First-principles data

Li$_{5}$AuCu$_{4}$ [Cmmm] / MS-B86bl / volume: 13.4 Å³ per atom
wurtzite boron phosphide [P6$_{3}$mc] / DFT (LDA) / volume: 11.3 Å³ per atom [expt.: BP (F-43m): volume 11.77 Å³/atom (diffraction)]
InGa$_{3}$P$_{3}$As [R3m], biaxially strained by -0.5% in the (0001) plane / DFT-PBEsol / volume: 21.8 Å³ per atom
cristobalite-type aluminium phosphate [I$\bar{4}$] / B1WC / volume: 15.9 Å³ per atom [expt.: AlPO4 (P3121): volume 12.86 Å³/atom (diffraction)]